Computed values

compound	symmetry	theory	remark	magnetic moment [Bohr magnetons per atom]	lab value
PrRu2Si2	I4/mmm	r2SCAN	4f moments left out	0.00	net moment 0.54 μB/atom (by magnetisation measurements, on a single crystal)
PbCu16Cd8Si7Te8S24	Cm, monoclinic	r2SCANh	-	0.00	-
LiBaSr2Mg2CuP4	P3, trigonal	HSE06	-	0.00	-
AgAuAl2O4	R-3m, rhombohedral	r2SCAN	-	0.00	-